BiMnO3 in P4mm (at 6 GPa) was studied in SevenNet-0 (machine-learned potential) (remark: doubtful: it relaxed to a cell whose proportions differ from the given one's by over 8%), where its volume equals 12.3 Å³ per atom.
Y₆ScGaN₈ in R-3m was studied in DFT (PBEsol) (remark: doubtful: the gap is so narrow that the bands may be inverted), where its orientationally averaged effective hole mass (harmonic average) equals 0.477 m_e.
Within WC, a two-dimensional crystal of PbCdBr₄ (in-plane strain: +1%, biaxial) is found to have an orientationally averaged effective hole mass (harmonic average) of 1.160 m_e.
Measurements on LaAs (Fm-3m) find a volume of 28.72 Å³/atom (diffraction). Within revPBE+D3(BJ), rock-salt lanthanum arsenide is found to have a volume of 28.4 Å³ per atom.
Within MACE-MPA-0+D3(BJ) (machine-learned potential), Al₄NPAs₂ in I-4 is found to have a c44 of 56.46 GPa, a polycrystalline Poisson's ratio ν (Hill average) of 0.338, a H_V (empirical estimate) of 5.971 GPa, a polycrystalline longitudinal sound velocity of 6.837 km/s, a transverse elastic wave velocity in the polycrystal of 3.383 km/s and a Debye temperature derived from elastic moduli of 429.9 K.
Cs₄BiNbI₁₂ in R-3m was studied in DFT (PBEsol) (remark: doubtful), where its orientationally averaged effective hole mass (harmonic average) equals 1.312 m_e.
Within DFT (PBEsol), Ag₂CuSn in P-6m2 (pressure: 4 GPa) is found to have a volume of 16.7 Å³ per atom.
BaSrZr₂O₆ in R3m was studied in rigid-ion Morse (force field) (remark: doubtful), where its volume equals 14.6 Å³ per atom.
Na₃LiS₄ in P-6m2 was studied in GW (G₀W₀@PBE), where its theoretical minimum direct energy gap equals 2.794 eV.
Within DFT (PBE), LaYAl₂O₆ in R32 ((0001) plane strained biaxially by -0.5%) is found to have an electron effective mass m* of 1.28 m_e.
LiNO3 in R-3c (+2.25% uniaxial strain along [11-20], other dimensions held) was studied in PET-MAD-S 1.6 (machine-learned potential), where its E_strain equals 1.517 meV/atom and its uniaxial stress σ (positive in tension) equals 2.146 GPa.
Within DFT (r2SCAN), Ti₃V₂CN₄ in R-3m (remark: doubtful: it includes the strain energy of another functional's geometry) is found to have a formation energy from the elements of -1.52 eV per atom.
Measurements on unstrained C (P63/mmc) find a volume of 8.82 Å³/atom (diffraction). Within DFT-LDA, graphite (carbon) in P6₃/mmc ((0001) plane strained biaxially by -1%) is found to have a volume of 8.5 Å³ per atom.
Within EAM (force field), FeCo₃PtNi₃ in P4mm ([001] axis strained uniaxially by +2%) is found to have a volume of 11.4 Å³ per atom.
YSc₂In₃N₆ in P3m1 was studied in HSEsol, where its theoretical minimum direct energy gap equals 2.702 eV.
Within DFT (PBE), La₆AlPb in P4/mmm is found to have a c33 of 58.97 GPa and a c44 of 27.95 GPa.
HgZnS2 in P63mc was studied in Stillinger-Weber (force field), where its wavenumber of the lowest-lying optical phonon at the Brillouin zone centre (negative if imaginary) equals 39.01 cm-1.
NbTaN₂ in P-6m2 was studied in PET-OMat-S (machine-learned potential), where its c44 equals 194.2 GPa, its polycrystalline Poisson's ratio ν (Hill average) equals 0.230, its polycrystalline longitudinal sound velocity equals 7.399 km/s, its transverse elastic wave velocity in the polycrystal equals 4.379 km/s and its Debye temperature derived from elastic moduli equals 648.9 K.
Within DFT (PBEsol), lead(II) bromide (PbBr₂) in P4₂/mnm ((001) plane strained biaxially by +1%) is found to have an out-of-plane strain normal to (001) of -1.273 %.
Within DFT (r2SCAN), rock-salt zirconium nitride (remark: without LO-TO splitting) is found to have a highest phonon wavenumber at q = 0 (without LO–TO splitting) of 488 cm-1.
Within MACE-MPA-0 (machine-learned potential), HfTi2SiO8 in Pmm2 (remark: without LO-TO splitting) is found to have a highest phonon wavenumber at q = 0 (without LO–TO splitting) of 793 cm-1.
TiNbGeSi₃ in C222 was studied in PET-OMat-S (machine-learned potential), where its VRH shear modulus G equals 108.9 GPa and its VRH Young's modulus equals 263.1 GPa.
CaAl₂ZrO₆ in R32 was studied in DFT (r2SCAN), where its density equals 4.755 g/cm^3, its ⟨d_NN⟩ equals 1.933 Å, its lattice parameter a equals 5.207 Å, its unit-cell edge length c equals 12.55 Å and its average distance from the Ca site to its 12 nearest neighbors equals 2.618 Å.
Within MACE-MPA-0 (machine-learned potential), KLaHf2O6 in Amm2 (started as Cm) is found to have an energy relative to the Amm2 phase of 0.00 meV/atom.
Experiment gives PtAl (cubic chiral B20 (FeSi type), P213) a band gap of 0 eV (metallic, no gap). Within revPBE, PtAl in R-3m is found to have a theoretical E_g of 0.00 eV.
Within PET-MAD-S 1.6 (machine-learned potential), BST50 (BaSrTi₂O₆) in P4/mmm is found to have a volume of 12.3 Å³ per atom.
CsKAgInCl₆ in P4/nmm was studied in PET-OMat-S (machine-learned potential), where its formation energy from the elements equals -1.49 eV per atom.
Measurements on CdCl2 (R-3m) find a volume of 24.94 Å³/atom (diffraction). Within r²SCAN+D3(BJ), cadmium chloride (CdCl₂) in R-3m is found to have a volume of 24.7 Å³ per atom.
V6PbO15 in Cm was studied in PBE+U, where its lattice parameter a equals 15.71 Å, its lattice constant b equals 3.735 Å, its unit-cell edge length c equals 10.39 Å and its β angle of the conventional unit cell equals 110.8 °.
Within LDA (VWN), HfMoSe₄ in P2/m (lattice parameters set to HfVSe₄ values) is found to have a density of states within about 0.2 eV of the Fermi energy of 0.631 states/eV per atom and a largest single-site spin moment (m_max) of 0.000 μB.
Within PBE+U, AgNiMnO₄ in Imma is found to have a magnetic moment of 0.57 Bohr magnetons per atom.
Within PET-OMAD-S (machine-learned potential), YCd₄SbO₄ in P4/mmm (remark: without LO-TO splitting) is found to have a highest phonon wavenumber at q = 0 (without LO–TO splitting) of 454 cm-1.